DFT results

DFT (r2SCAN) run on rhombohedral Ba₃Pd₂Ag₇ (space group R3̄m) finished: average volume per atom = 23.3 Å3/atom
DFT (r2SCAN) run on V3Mn8In (space group P3m1) finished: average volume per atom = 14.5 Å3/atom
r2SCAN+rVV10 run on monoclinic C₁₀H₁₁CoNO₈ (space group P2₁) finished: average volume per atom = 8.6 Å3/atom
DFT (r2SCAN) run on cubic HfAgAuIn (space group F4̄3m) finished: average volume per atom = 19.0 Å3/atom
DFT (r2SCAN) run on LaPt4Ga6 (space group P-6m2) finished: average volume per atom = 17.3 Å3/atom
DFT (r2SCAN) run on SrScPd (space group P4/nmm) finished: average volume per atom = 28.0 Å3/atom
DFT (r2SCAN) run on rhombohedral Ca₃AgAl₈ (space group R3m) finished: average volume per atom = 20.5 Å3/atom
DFT (r2SCAN) run on monoclinic Ti₃NiPd₃As₄ (space group Pm) finished: average volume per atom = 16.1 Å3/atom
DFT (r2SCAN) run on hexagonal KYbO₂ (space group P6₃/mmc) finished: average volume per atom = 15.4 Å3/atom
r2SCAN+rVV10 run on orthorhombic Sr(ClO₂)₂ (space group Ccce) finished: average volume per atom = 15.4 Å3/atom; vs lab value: volume = 16.28 Å³/atom (293 K, diffraction)
r2SCAN+U run on orthorhombic KMnCl₃ (space group Pnma) finished: average volume per atom = 24.6 Å3/atom
r2SCAN+rVV10 run on C3H15Cl3MnNO3P (space group P21) finished: average volume per atom = 10.2 Å3/atom; vs lab value: volume = 10.66 Å³/atom (290 K, diffraction)